PET-OMat-S (machine-learned potential) run on RhCuAl4 in P4/mmm, no. 123 (remark: without LO-TO splitting) finished: maximum zone-center phonon frequency (no LO-TO splitting) = 377 1/cm
PET-OMat-S (machine-learned potential) run on MnGa2GeO6 in P-6m2, no. 187 (remark: without LO-TO splitting) finished: maximum zone-center phonon frequency (no LO-TO splitting) = 658 1/cm
PET-MAD-S 1.6+D3(BJ) (machine-learned potential) run on Al3AsSb2 in P3m1, +3% biaxial strain in the (11-20) plane (remark: without LO-TO splitting) finished: maximum zone-center phonon frequency (no LO-TO splitting) = 340 1/cm
PET-OMat-S (machine-learned potential) run on WNbCo6 in P4/mmm (remark: without LO-TO splitting) finished: maximum zone-center phonon frequency (no LO-TO splitting) = 252 1/cm
AM05 run on zinc-blende gallium mononitride (remark: without LO-TO splitting) finished: maximum zone-center phonon frequency (no LO-TO splitting) = 539 1/cm; vs experiment: highest zone-centre phonon 552 cm⁻¹
DFT-LDA run on InBiPBr, freestanding sheet, in-plane strain: +4%, biaxial (remark: without LO-TO splitting) finished: maximum zone-center phonon frequency (no LO-TO splitting) = 248 1/cm
SevenNet-0+D3(BJ) (machine-learned potential) run on Cu2InAlO4 in C2/m (remark: without LO-TO splitting) finished: maximum zone-center phonon frequency (no LO-TO splitting) = 686 1/cm
MACE-MPA-0 (machine-learned potential) run on PdGeAs in F-43m (remark: without LO-TO splitting) finished: maximum zone-center phonon frequency (no LO-TO splitting) = 128 1/cm
SevenNet-l3i5 (machine-learned potential) run on Fe4Co3 in R3, no. 146 (remark: without LO-TO splitting) finished: maximum zone-center phonon frequency (no LO-TO splitting) = 264 1/cm
PET-OMat-S+D3(BJ) (machine-learned potential) run on Ga2TeSe in P-6m2 (remark: without LO-TO splitting) finished: maximum zone-center phonon frequency (no LO-TO splitting) = 287 1/cm
SevenNet-l3i5 (machine-learned potential) run on AuGaO3 in C2/c (remark: without LO-TO splitting) finished: maximum zone-center phonon frequency (no LO-TO splitting) = 600 1/cm
MACE-MPA-0 (machine-learned potential) run on ZrMoN2 in P4/mmm, no. 123 (remark: without LO-TO splitting) finished: maximum zone-center phonon frequency (no LO-TO splitting) = 419 1/cm
DFT (PBEsol) run on 2H-carborundum, under biaxial strain of -1.5% in the (0001) plane (remark: without LO-TO splitting) finished: maximum zone-center phonon frequency (no LO-TO splitting) = 842 1/cm; vs experiment: unstrained SiC (3-layer polytype, F-43m): highest zone-centre phonon 795 cm⁻¹ (Raman)
DFT (PBE) run on TiSnO4 in Pnc2, no. 30 (remark: without LO-TO splitting) finished: maximum zone-center phonon frequency (no LO-TO splitting) = 752 1/cm
PET-OMat-S (machine-learned potential) run on Pt3CoSiGe3 in Pm (remark: without LO-TO splitting) finished: maximum zone-center phonon frequency (no LO-TO splitting) = 373 1/cm
DFT (PBE) run on BeSO4 in F-43m (remark: without LO-TO splitting) finished: maximum zone-center phonon frequency (no LO-TO splitting) = 1157 1/cm
DFT (PBE) run on SrCeO3 (strontium cerium oxide) in P3m1, no. 156 (remark: without LO-TO splitting) finished: maximum zone-center phonon frequency (no LO-TO splitting) = 496 1/cm
DFT-LDA run on 1T-vanadium(IV) telluride (remark: without LO-TO splitting) finished: maximum zone-center phonon frequency (no LO-TO splitting) = 297 1/cm
DFT (PBE) run on Li2PbNP in P4/mmm, no. 123 (remark: without LO-TO splitting) finished: maximum zone-center phonon frequency (no LO-TO splitting) = 583 1/cm
DFT-LDA run on zinc-blende GaSb in F-43m, +2.4% biaxial strain in the (110) plane, other dimensions held (remark: without LO-TO splitting) finished: maximum zone-center phonon frequency (no LO-TO splitting) = 215 1/cm; vs experiment: unstrained GaSb (zinc blende, F-43m): highest zone-centre phonon 225.6 cm⁻¹ (Raman scattering)
DFT-LDA run on zinc-blende BP in F-43m (remark: without LO-TO splitting) finished: maximum zone-center phonon frequency (no LO-TO splitting) = 817 1/cm; vs experiment: highest zone-centre phonon 794 cm⁻¹ (zinc blende, 300 K, Raman scattering)
EAM (force field) run on ordered W0.5Mo0.5 in Cmmm, no. 65, ε_biax = +2% in the (100) plane, all other strains zero (remark: without LO-TO splitting) finished: maximum zone-center phonon frequency (no LO-TO splitting) = 245 1/cm
RPBE run on γ-MoC in P-6m2 (remark: without LO-TO splitting) finished: maximum zone-center phonon frequency (no LO-TO splitting) = 590 1/cm
DFT (PBEsol) run on CsLaCl4 in R-3m, no. 166 (remark: without LO-TO splitting) finished: maximum zone-center phonon frequency (no LO-TO splitting) = 242 1/cm